First-principles data

[MACE-MPA-0 (machine-learned potential)] VNbTiRu₃ (#99): C44 = 50.15 GPa, isotropic Poisson ratio (VRH) = 0.347, polycrystalline longitudinal sound velocity = 5.872 km s⁻¹, transverse sound velocity vt of the polycrystalline aggregate = 2.839 km s⁻¹, Debye temperature from elastic wave velocities = 386.8 K
[SevenNet-l3i5 (machine-learned potential)] AuCu3-type YTl₃: V/N = 27 Å³ per atom [experiment: volume = 25.63 Å³/atom (diffraction)]
[DFT-PBEsol] Ba₂Hf₁₃O₂₂ (#64): heat of formation = -3.0 eV per atom
[DFT-PBEsol] TiWPt₂Si₂ (#11): heat of formation = -0.7 eV per atom
[r²SCAN+D3(BJ)] C24H15NF6O8S8 (P-1) (remark: doubtful: the cell isn't fully relaxed): K0 = 27 GPa
[optB88-vdW] Ba₃In₂O₆ (#139), under uniaxial strain of +1.5% in the [100] direction: conduction-band effective mass = 0.30 m₀
[DFT-r2SCAN] Fe₂CoCuB₄ (#44), under uniaxial strain of -2.4% in the [100] direction: magnetic moment = 0.3 μB/atom
[revTPSS] Nb₂SiC (#194), (0001) biaxial strain, ε = -1%: DOS within ~0.2 eV of EF = 0.352 states/eV per atom
[DFT-PBEsol] Ru2NiCu5 (C2/m): DOS within ~0.2 eV of EF = 0.856 states/eV per atom
[DFT-PBEsol] Al₂Se₃ (#33): calculated electronic band gap = 1.0 eV [experiment: Al2Se3 (α): band gap = 3.1 eV]
[vdW-DF3-opt1] C₄H₈N₂O₃ (#4): conduction-band effective mass = 2.59 m₀
[DFT-PBEsol] HfMn2Ga5 (I4/mmm), spins alternating (110) planes: DOS within ~0.4 eV of EF = 0.585 states/eV per atom, maximum local spin moment = 2.231 Bohr magnetons, ΔE vs. FM start = 166.1 meV per Mn atom